Computed values

We ran DFT (r2SCAN) on hexagonal Sc2S (P6_3mc) (P = 2 GPa) and found that its relative volume change is -2.390 %. We ran DFT (r2SCAN) on SrPtGa2Si (I4mm) and found that its length of lattice vector a is 4.315 Å, its unit cell dimension c is 10.63 Å, its crystal density is 7.555 g/cm^3, its average distance from each atom to its closest neighbor is 2.612 Å, its minimum first-shell coordination distance d_min of Si is 2.387 Å and its maximum first-shell bond length around silicon is 2.684 Å. When orthorhombic Cr2MoGe (Ama2) is calculated with DFT (LDA), the near-Fermi-level density of states (DOS, window half-width ≈ 0.2 eV) is 0.727 states/eV per atom. We ran DFT (r2SCAN) on hexagonal SnAl2N (P6_3/mmc) and found that its E_f is -0.17 eV per atom. When monoclinic Co3ZrGe2Si2 (Pm) is calculated with MACE-MPA-0 (machine-learned potential), the bulk modulus B_0 is 134 GPa. When SrCaPd2Al4Si2 (C2) (-1.2% biaxial strain in the (100) plane) is calculated with r²SCAN+rVV10+SOC, the near-Fermi-level density of states (DOS, window half-width ≈ 0.2 eV) is 0.264 states/eV per atom. We ran r²SCAN+D3(BJ) on trigonal Mo3NbSe7Te (P3m1) (+2% (0001) biaxial strain) and found that its length of lattice vector a is 3.438 Å, its unit cell dimension c is 25.85 Å, its crystal density is 6.659 g/cm^3, its average distance from each atom to its closest neighbor is 2.576 Å, its minimum first-shell coordination distance d_min of Te is 2.715 Å and its maximum first-shell bond length around tellurium is 2.715 Å. When orthorhombic CuRu5W2 (Amm2) is calculated with DFT (PBEsol), the bulk modulus B_0 is 321 GPa. When rhombohedral NiSrH6 (R-3m) is calculated with DFT (r2SCAN), the absorption edge at α = 10 μm⁻¹ is 2.987 eV, the index of refraction n for 589 nm light is 2.474, the k (589 nm) is 0.000, the index of refraction n for 193 nm light is 1.498 and the k (193 nm) is 0.797. When ScFeGe (I4/mmm) (spins ferromagnetic) is calculated with SOGGA11, the E_f is -0.71 eV per atom. When TaRhPtZn (I-4m2) is calculated with SCAN, the near-Fermi-level density of states (DOS, window half-width ≈ 0.2 eV) is 0.242 states/eV per atom and the average Fermi velocity is 3.665 10⁵ m/s. We ran DFT (PBEsol) on monoclinic ordered Ge0.8Si0.2C (Cm) (+1.5% [010] uniaxial strain) and found that its theoretical VBM–CBM gap is 0.00 eV. We ran DFT (r2SCAN) on monoclinic PbHgCu2S3Se (Cm) and found that its length of lattice vector a is 8.036 Å, its unit-cell parameter b is 8.075 Å, its unit cell dimension c is 6.946 Å, its crystal density is 6.406 g/cm^3 and its average distance from each atom to its closest neighbor is 2.382 Å. We ran DFT (r2SCAN) on monoclinic CdAg2SiS3Te (Cm) (+0.8% (001) biaxial strain) and found that its average volume per atom is 24.3 Å3/atom. When monoclinic ordered Ta1.5Nb0.5O5 (Cm) (-0.8% (001) biaxial strain) is calculated with GW (G0W0 from r²SCAN), the theoretical smallest valence-to-conduction band gap at the same k-point is 3.503 eV. We ran GFN1-xTB (tight binding) on orthorhombic Pb4SSeTe2 (Pmm2) and found that its average volume per atom is 27.3 Å3/atom. When trigonal Fe3SrBa2O9 (P-3m1) is calculated with DFT (PBEsol), the near-Fermi-level density of states (DOS, window half-width ≈ 0.4 eV) is 0.245 states/eV per atom, the spin polarisation in the vicinity of the Fermi level is -28.11 % and the highest spin magnetic moment among all atomic sites is 2.762 Bohr magnetons. We ran DFT (PBEsol) on tetragonal Co2MgGe (P4/mmm) (remark: without LO-TO splitting) and found that its ω_max(Γ) is 389 1/cm. We ran DFT (PBEsol) on Y2Nb2SiO9 (C2/m) (remark: doubtful: the gap is so narrow that the bands may be crossed or inverted) and found that its theoretical VBM–CBM gap is 0.03 eV. When tetragonal Mn3GeTe4 (I-42m) is calculated with PET-OMat-S (machine-learned potential) (remark: not the ground state), the bulk modulus B_0 is 26 GPa. When Ni2In-type FeMnGe is calculated with MACE-MPA-0 (machine-learned potential), the E_f is -0.10 eV per atom. We ran DFT (r2SCAN) on orthorhombic ZnAuLa (Pnma) and found that its crystal density is 9.702 g/cm^3, its average distance from each atom to its closest neighbor is 2.847 Å, its length of lattice vector a is 7.415 Å, its unit-cell parameter b is 4.626 Å, its unit cell dimension c is 8.009 Å and its mean distance between the lanthanum site and the 16 closest atoms is 3.450 Å. When orthorhombic SbGa2Al4P7 (Imm2) is calculated with DFT (r2SCAN), the near-Fermi-level density of states (DOS, window half-width ≈ 0.4 eV) is 0.181 states/eV per atom. Experimentally, unstrained As2Te3 (C2/m) has a volume of 28.35 Å³/atom (300 K, diffraction). When alpha-diarsenic tritelluride (-0.8% (100) biaxial strain) is calculated with r²SCAN+D3(BJ), the average volume per atom is 28.7 Å3/atom. When triclinic C4H12F4O2Se2Sn2 (P-1) is calculated with r²SCAN+D3(BJ), the hole eff. mass (directional harmonic avg.) is 2.291 m_e. We ran r²SCAN+rVV10 on triclinic C4H6Cl10Si4 (P-1) and found that its m_e* is 0.81 m_e. When Zr2GeC MAX phase (P63/mmc) is calculated with DFT (PBEsol), the E_f is -0.91 eV per atom. We ran MS1 on W2Mo2P5As3 (Cm) (at 1.5 GPa) and found that its near-Fermi-level density of states (DOS, window half-width ≈ 0.4 eV) is 0.196 states/eV per atom. We ran DFT (r2SCAN) on orthorhombic CoIr2Nb (Ama2) and found that its Debye characteristic temperature from elastic data is 441.8 K. When tetragonal NbCsRb2O4 (I-4) is calculated with hybrid DFT (HSE06), the theoretical VBM–CBM gap is 4.69 eV. When tetragonal Pt3CoLa2Ge4 (P-4m2) (FM state) is calculated with DFT (PBEsol), the average volume per atom is 18.6 Å3/atom. When rhombohedral Sb3AsTe3 (R-3m) is calculated with rev-vdW-DF2, the average volume per atom is 30.6 Å3/atom.